Simulation summary

When orthorhombic V15Mn in Cmmm is calculated with PBEsol, the mean atomic volume is 12.7 Å³/atom.

When PbSrSbBr in R3m is calculated with r2SCAN+rVV10, the mean atomic volume is 35.6 Å³/atom.

We ran r2SCAN on rhombohedral LaFe2BiO6 in R-3 (remark: not the ground state) and found that its mean atomic volume is 15.0 Å³/atom.

We ran PBEsol on tetragonal MgScTi4Co6 in I4/mmm (external pressure of 5 GPa) and found that its mean atomic volume is 12.7 Å³/atom.

We ran PBEsol on orthorhombic Na2SiSe3 in Cmc2_1 (+0.5% (001) biaxial strain) and found that its mean atomic volume is 27.7 Å³/atom.

When NbRu2Pt in P4/mmm is calculated with SCAN+rVV10, the mean atomic volume is 14.4 Å³/atom.

We ran r2SCAN on Lu2SnSe in R-3m and found that its mean atomic volume is 25.6 Å³/atom.

When C14H20CuF12N2O2 in P2/c (at 1.5 GPa) is calculated with r2SCAN+D3(BJ), the mean atomic volume is 8.6 Å³/atom. Experimentally, C14H20CuF12N2O2 (P2/c) at ambient pressure has a volume of 10.31 Å³/atom (295 K, diffraction).

When monoclinic AgPd5 in C2/m is calculated with r2SCAN, the mean atomic volume is 15.3 Å³/atom.

We ran r2SCAN+rVV10 on cubic YbPt in Pm-3m and found that its mean atomic volume is 19.0 Å³/atom. Experimentally, YbPt (Pnma) has a volume of 20.63 Å³/atom (diffraction).

We ran r2SCAN on monoclinic Cu2Tl2SiGeSe8 in C2 and found that its mean atomic volume is 26.2 Å³/atom.

We ran HSE06 on TlIn4I5 in R-3m and found that its mean atomic volume is 43.8 Å³/atom.

We ran PBEsol on W5Co in Cmmm (-1.5% uniaxial strain along [100]) and found that its mean atomic volume is 14.8 Å³/atom.

We ran r2SCAN on Ti2Nb2CN in P3m1 and found that its mean atomic volume is 13.3 Å³/atom.

When cubic NpB12 in Fm-3m is calculated with r2SCAN, the mean atomic volume is 8.1 Å³/atom.

When monoclinic C7H8S in P2_1 is calculated with PET-OMAD-S+D3(BJ) (machine-learned potential) (remark: doubtful: it relaxed to a cell whose proportions differ from the given one's by over 8%), the mean atomic volume is 9.6 Å³/atom.

We ran PET-OMat-S (machine-learned potential) on tetragonal CaNiN in P4_2/mmc and found that its mean atomic volume is 14.9 Å³/atom. Measurements on it find a volume of 14.98 Å³/atom (diffraction).

We ran PBEsol on orthorhombic Li3NbS2Se2 in Cmm2 and found that its mean atomic volume is 28.4 Å³/atom.

When trigonal SrCa3Ag4 in P3m1 is calculated with r2SCAN+rVV10, the mean atomic volume is 31.8 Å³/atom.

When tetragonal Ag2NiAu in P4/mmm (external pressure of 1.5 GPa) is calculated with HISS+SOC, the mean atomic volume is 15.4 Å³/atom.

We ran r2SCAN on monoclinic Pb7SnS6Se2 in C2/m (-1% (100) biaxial strain) and found that its mean atomic volume is 26.8 Å³/atom.

When AlGa4NP4 in P1 is calculated with GFN1-xTB (tight binding), the mean atomic volume is 20.1 Å³/atom.

We ran PET-OMat-S (machine-learned potential) on triclinic Cu2ZnSnS2Se2 in P1 and found that its mean atomic volume is 22.0 Å³/atom.

We ran r2SCAN on orthorhombic Ti2Sb2TeSe in Imm2 (external pressure of 1.5 GPa) and found that its mean atomic volume is 21.9 Å³/atom.